DFT results

According to LDA, LiBaF3 in Pm-3m has an enthalpy of formation of -3.8 eV per atom.
According to WC, LaLuO6Y2 in Pm (-3% uniaxial deformation along [010], cell otherwise fixed) (remark: doubtful) has an electron effective mass m* of 0.93 m0.
According to MACE-MPA-0 (machine-learned potential), LiO3Zn2 in C2/c has a modulus of rigidity (Hill average) of 52.28 GPa, a polycrystalline Young's modulus (Hill) of 136.7 GPa, a Poisson's ratio (Hill) of 0.307, a polycrystalline longitudinal sound velocity of 5.923 km s⁻¹, a S-wave velocity of the polycrystalline material of 3.126 km s⁻¹ and an elastic-constant Debye temperature TD of 489.4 K.
According to PBEsol, ordered AlP0.5As0.25Sb0.25 in Pmm2 has a density ρ of 3.301 g/cc, a mean nearest-neighbour (NN) spacing of 2.434 angstrom, a lattice parameter a of 4.024 angstrom, a unit-cell parameter b of 8.061 angstrom, a c of 5.685 angstrom and an average distance from the Al site to its 4 nearest neighbors of 2.468 angstrom.
According to PBE, cubic perovskite PbSnO3 in Pm-3m (at 4 GPa) has a calculated Eg of 1.4 eV. Experimentally, PbSnO3 (Fd-3m) at ambient pressure has a band gap of 2.8 eV (powder, UV-vis diffuse reflectance).
At the PET-OMAD-S (machine-learned potential) level, ordered Cd0.5Zn0.5S0.25Te0.75 in Cm shows an enthalpy of formation of -0.4 eV per atom.
At the LDA level, Li2NaPb in Fm-3m shows a cell volume per atom of 20 Å³ per atom.
According to PBEsol, InN7Sc3Y3 in R3m ((0001) plane strained biaxially by +1.5%) has a lattice parameter a of 3.362 angstrom, a c of 55.67 angstrom, a density ρ of 5.616 g/cc, a mean nearest-neighbour (NN) spacing of 2.341 angstrom, a smallest first-neighbour distance of indium of 2.353 angstrom and a longest In–X distance (X = first-shell neighbor) of 2.355 angstrom.
At the PBEsol level, ordered Sn0.5Si0.5C in P-4m2 ((110) plane strained biaxially by -3%) shows a lattice strain perpendicular to the (110) planes of 2.393 %.
According to PBEsol, MnP-type iridium monosilicide in Pnma (at 10 gigapascals) has a cell volume per atom of 14 Å³ per atom. In the lab, IrSi (Pnma) at ambient pressure shows a volume of 13.99 Å³/atom (diffraction).
According to LDA, CoNi3Si4 in R3 (shear strain of +6.75% between the [0001] and [11-20] directions) has a DOS near EF (about ±0.2 eV) of 0.284 states/eV per atom, an elastic strain energy of 12.42 meV atom⁻¹ and a shear stress of 5.312 GPa.
According to r2SCAN, ordered Zr0.5Ti0.5Nb2N3 in C2 (ε_biax = +1.6% in the (001) plane, all other strains zero) has a mean nearest-neighbour (NN) spacing of 2.179 angstrom, a smallest first-neighbour distance of niobium of 2.152 angstrom and a longest Nb–X distance (X = first-shell neighbor) of 2.338 angstrom.
According to rSCAN, Ba2ScNbO6 in P4/mmm has a cell volume per atom of 14 Å³ per atom.
At the PET-MAD-S 1.6 (machine-learned potential) level, AlAs6In5 in P-4m2 (at 6 gigapascals) shows a cell volume per atom of 25 Å³ per atom.
According to PBE+D3(BJ), tsumoite (bismuth monotelluride) ((0001) plane strained biaxially by +0.8%) has a lattice strain perpendicular to the (0001) planes of -0.911 %.
At the PBE level, Bi2RuFeO6 in R3 (-4.5% biaxial strain in the (0001) plane) shows a calculated Eg of 0.0 eV.